DFT results

DFT-PBE run on Co3Cu7Sb3 (P6_3) finished: volume = 13.9 Å³/atom
DFT-PBEsol run on auricupride (AuCu3) finished: volume = 12.8 Å³/atom; vs measured: volume 13.08 Å³/atom (diffraction)
PET-OMat-S (machine-learned potential) run on TaMoGeSi3 (P4mm) finished: volume = 14.6 Å³/atom
PBE+D3 run on Zn3In2S6 (P3m1) finished: volume = 21.4 Å³/atom; vs measured: volume 22.29 Å³/atom (diffraction)
DFT (LDA) run on Cu2SnGeO6 (R3) finished: volume = 10.2 Å³/atom
MACE-MPA-0 (machine-learned potential) run on VTiSi (F-43m) finished: volume = 17.5 Å³/atom
MACE-MPA-0+D3(BJ) (machine-learned potential) run on Sn3S4Se2 (P-3m1) finished: volume = 23.6 Å³/atom
optB86b-vdW run on Th2BiN2 (I4/mmm), external pressure of 1 GPa finished: volume = 22.7 Å³/atom; vs measured: Th2BiN2 (I4/mmm) at ambient pressure: volume 22.62 Å³/atom (diffraction)
DFT (LDA) run on defect chalcopyrite CdAl2Te4 (I-4), +1.5% biaxial strain in the (001) plane finished: volume = 30.9 Å³/atom
DFT-r2SCAN run on Ta2S5 (Cmmm) finished: volume = 25.0 Å³/atom
DFT (LDA) run on ordered Ti0.5Hf0.5O2 (Cmmm), -0.8% isotropic strain within the (001) plane finished: volume = 11.0 Å³/atom
PET-OMat-S (machine-learned potential) run on Li3LaBi2 (P-3m1), -2% isotropic strain within the (0001) plane finished: volume = 24.0 Å³/atom; vs measured: unstrained Li3LaBi2 (P-3m1): volume 24.06 Å³/atom (200 K, diffraction)